Calculated properties

- GaZn₃ in No. 139: TM average DOS within approximately ±0.2 eV of the Fermi level 0.297 states/eV per atom, average Fermi velocity 13.77 10⁵ m/s
- AlWTi in No. 194: rev-vdW-DF2 average DOS within approximately ±0.2 eV of the Fermi level 0.558 states/eV per atom
- Co₂RuNb in No. 123, sheared by +4.5% between the [001] and [110] axes: r²SCAN lowest optical-branch frequency at the BZ center (negative for an imaginary mode) 159.6 cm^-1
- SrGa2Si2 in P-3m1: r²SCAN (remark: doubtful) ħω_p (directional average) 2.615 eV, intraband plasma frequency ωp (E ∥ ab) 2.847 eV
- ordered HgS₀.₇₅Se₀.₂₅ in No. 156: r²SCAN (remark: without LO-TO splitting) highest-frequency Γ mode without LO–TO splitting 274 cm^-1
- TaTlK₂Se₄ in No. 121: GGA-PBEsol εs 12.7
- Pt₂ZrMgSr in No. 119, at the lattice parameters of SrMgTiPt₂: HSE12s average DOS within approximately ±0.2 eV of the Fermi level 0.647 states/eV per atom
- Zr₃TeSe₅ in No. 157: HSE06+D3(BJ) (remark: without LO-TO splitting) highest-frequency Γ mode without LO–TO splitting 264 cm^-1
- Zr2MoCu in P4/mmm, on the lattice of Zr2MoAu: WC computed band gap Eg 0.00 eV
- Zr2InAl in P4/mmm: r²SCAN+SOC ΔHf -0.48 eV atom⁻¹
- Sn2Si2CGe3 in Amm2, -4.5% uniaxial strain along [001]: DFT-LDA computed band gap Eg 0.00 eV
- LiTi₂Sb₃ in No. 115: LAK average DOS within approximately ±0.2 eV of the Fermi level 0.579 states/eV per atom
- Cu₂NiSr in No. 160: PET-OMat-S (machine-learned potential) GH 26.35 GPa, Young's modulus (Voigt–Reuss–Hill average) 68.93 GPa, C11 140.6 GPa, C12 57.36 GPa, C13 21.18 GPa, C33 86.03 GPa
- CuInSSe in I212121, -2.25% uniaxial strain along [001]: r²SCAN unit-cell edge length a 5.704 angstrom, b-axis lattice constant 5.712 angstrom, lattice constant c 11.16 angstrom, calculated density 5.288 g/cm3, avg. NN distance rNN 2.383 angstrom, smallest first-neighbour distance of indium 2.514 angstrom
- Zn₃Hg₂Mg₂Te₇ in No. 160: GGA-PBEsol compression modulus 43 GPa
- CaSr₂SbBr₂Cl in No. 123: r²SCAN+SOC ΔHf -2.11 eV atom⁻¹
- Hg2SnGeAsP3 in P1: vdW-DF-cx (remark: doubtful: it includes the strain energy of another functional's geometry) ΔHf 0.06 eV atom⁻¹
- AlAgSiSe₄ in No. 82: PET-MAD-S 1.6+D3(BJ) (machine-learned potential) C44 30.38 GPa, Hill-averaged Poisson ratio 0.277, speed of sound (longitudinal, polycrystalline) 3.810 km s⁻¹, shear sound speed (polycrystalline) 2.116 km s⁻¹, elastic Debye temperature θD 243.0 K
- Zn2BiS in R-3m: AM05 lowest optical-branch frequency at the BZ center (negative for an imaginary mode) 69.56 cm^-1
- Ga₃BN₂P₂ in No. 115: r²SCAN (remark: without LO-TO splitting) highest-frequency Γ mode without LO–TO splitting 719 cm^-1
- HfTa₂Si₆ in No. 21: GGA-PBEsol volume per atom 14.7 A^3/atom
- RuLa in No. 221: WC (remark: doubtful) average Fermi velocity 5.786 10⁵ m/s
- RhHf in No. 221: DFT-LDA volume per atom 16.5 A^3/atom [measured: volume = 16.80 Å³/atom (diffraction)]
- Sn₂Sc₆SiTe₃ in No. 12, at p = 0.5 GPa: r²SCAN average DOS within approximately ±0.4 eV of the Fermi level 0.242 states/eV per atom
- Al₃AgTi₂ in No. 65, ε_biax = +1.5% in the (010) plane: EAM (force field) (remark: doubtful: it relaxed to a cell whose proportions differ from the given one's by over 8%; without LO-TO splitting) highest-frequency Γ mode without LO–TO splitting 269 cm^-1
- ordered Ba₀.₅Ca₀.₅HgAl in No. 164: HSE (remark: without LO-TO splitting) highest-frequency Γ mode without LO–TO splitting 250 cm^-1
- CsNaSe in P-6m2: GGA-PBEsol C13 6.40 GPa, C33 26.24 GPa, C44 6.98 GPa, Hill-averaged Poisson ratio 0.284, speed of sound (longitudinal, polycrystalline) 2.845 km s⁻¹, shear sound speed (polycrystalline) 1.563 km s⁻¹
- Co₂SbAsTe₂ in No. 4: GGA-PBEsol computed smallest direct gap 0.252 eV
- D022 Pd₃V in No. 139, sheared by +3% between the [100] and [001] axes: PBEsol+SOC magnetic moment 0.12 μ_B/atom
- ZnAg₂SiS₂Se₂ in No. 42: DFT-LDA CBM effective mass 0.11 m0
- InPt₂Mg in No. 139, ε_biax = +3% in the (001) plane: GGA-PBEsol lowest optical-branch frequency at the BZ center (negative for an imaginary mode) 75.29 cm^-1
- MnCoO₃ in No. 146, at the lattice parameters of CoNbO₃: HSE largest on-site spin moment 3.009 μB